formula; symmetry; system; theory; remark; result; experiment
GeSb2Te4 (GST124); -; two-dimensional (2D) nanosheet, -1% in-plane uniaxial strain perpendicular to the shortest lattice vector; r²SCAN; doubtful; valence band maximum below the vacuum level 4.63 eV; -
NaCO2; P21/c; -1% uniaxial strain along [010]; PBEsol; without LO-TO splitting; highest optical phonon frequency at Γ 1642 cm-1; unstrained NaCO2 (P21/c): highest zone-centre phonon = 1643 cm⁻¹ (Raman microprobe)
ReTe2 (rhenium ditelluride); No. 205; -; LAK; doubtful: it includes the strain energy of another functional's geometry; relative energy vs. the 2H polytype -4.12 meV per atom; -
NaMg; No. 59; -; MACE-MPA-0 (machine-learned potential); -; lowest zone-center optical phonon frequency (negative if imaginary) 62.96 cm-1; -
ordered AlSb0.6As0.4; No. 119; -; HSE06; -; theoretical bandgap energy 1.50 eV; -
MoSn3S8; No. 166; -; MACE-MPA-0 (machine-learned potential); -; elastic stiffness constant C44 17.22 GPa; -
YScGa2O6; No. 146; -; MACE-MPA-0 (machine-learned potential); -; "elastic stiffness constant C44 58.61 GPa; Poisson's ratio νH in the Hill approximation 0.319; vL (polycrystal) 6.897 km/s; polycrystalline shear wave velocity 3.554 km/s; Debye temperature from elastic wave velocities 522.5 K"; -
InAlN2; Cm; +3% uniaxial strain along [100], other dimensions held; RPBE; -; "strain energy 8.832 meV per atom; uniaxial stress (tension positive) 7.105 GPa"; -
Li2VSe2; Fmm2; -; PBEsol; -; "mean density of states in a window of roughly ±0.4 eV centred on EF 0.529 states/eV per atom; degree of spin polarisation around EF 73.69 %; largest local spin magnetic moment μ_spin 2.514 μ_B; ΔE relative to the P-4m2 ordered structure (67% unlike pairs) 37.37 meV per atom"; -
elpasolite dipotassium sodium hexafluoroaluminate; -; +2% isotropic strain within the (111) plane; PBEsol; doubtful; harmonic mean of the directional hole effective masses 3.907 mₑ; -
ordered CdTe0.25S0.75; No. 215; +2.4% uniaxial strain parallel to [111]; LDA; -; V/N 26.7 Å^3/atom; -
Hg3Zn3SeTe5; No. 156; -; r²SCAN; -; heat of formation -0.36 eV per atom; -